First-principles data

Within DFT (r2SCAN), Al2 N3 Sc1 in P63mc (+2.25% shear, axes [1-100] and [11-20]) (remark: without LO-TO splitting) is found to have a highest phonon wavenumber at q = 0 (without LO–TO splitting) of 840 cm^-1.

ordered HgS0.8Se0.2 in Immm was studied in DFT (LDA) (remark: without LO-TO splitting), where its highest phonon wavenumber at q = 0 (without LO–TO splitting) equals 238 cm^-1.

Ga2TeSe in R3m was studied in PET-OMAD-S+D3(BJ) (machine-learned potential) (remark: without LO-TO splitting), where its highest phonon wavenumber at q = 0 (without LO–TO splitting) equals 294 cm^-1.

Al6 N8 Si1 Zn1 in Pm ((010) in-plane biaxial strain of +1.5%, no out-of-plane cell relaxation) was studied in DFT-PBE (remark: without LO-TO splitting), where its highest phonon wavenumber at q = 0 (without LO–TO splitting) equals 823 cm^-1.

Within MACE-MPA-0 (machine-learned potential), B4 C4 Ca1 Mn1 in P4/m (remark: without LO-TO splitting) is found to have a highest phonon wavenumber at q = 0 (without LO–TO splitting) of 1276 cm^-1.

Within PBE+D3(BJ), a two-dimensional (2D) nanosheet of antimony telluride (remark: without LO-TO splitting) is found to have a highest phonon wavenumber at q = 0 (without LO–TO splitting) of 181 cm^-1.

Within DFT (r2SCAN), In2GaAlAs4 in P-4m2 (remark: without LO-TO splitting) is found to have a highest phonon wavenumber at q = 0 (without LO–TO splitting) of 361 cm^-1.

Within DFT-PBEsol, TiNb2N3 in C2/m (remark: without LO-TO splitting) is found to have a highest phonon wavenumber at q = 0 (without LO–TO splitting) of 617 cm^-1.

ordered Sn0.5Ge0.5Te in Cm was studied in PET-OMat-S (machine-learned potential) (remark: without LO-TO splitting), where its highest phonon wavenumber at q = 0 (without LO–TO splitting) equals 152 cm^-1.

zinc-blende ZnS in F-43m was studied in DFT-PBE (remark: without LO-TO splitting), where its highest phonon wavenumber at q = 0 (without LO–TO splitting) equals 261 cm^-1. Measurements on ZnS (F-43m) find a highest zone-centre phonon of 277 cm⁻¹ (Raman scattering at room temperature).

Ba2OBr2 in Ibam (on the lattice of Ba2OI2) was studied in DFT (r2SCAN) (remark: without LO-TO splitting), where its highest phonon wavenumber at q = 0 (without LO–TO splitting) equals 379 cm^-1.

Within DFT-PBEsol, ordered Si0.5Ge0.25Sn0.25 in P-4m2 (uniaxially strained by -1% along [001]) (remark: without LO-TO splitting) is found to have a highest phonon wavenumber at q = 0 (without LO–TO splitting) of 377 cm^-1.